trigonal GeP (P$\bar{3}$m1); LDA; atomic volume 19 Å3/atom; vs observed: GeP (C2/m): volume 20.75 Å³/atom (90 K, diffraction)
tetragonal IrTi$_4$Al$_5$ (P4/mmm); HISS; atomic volume 16 Å3/atom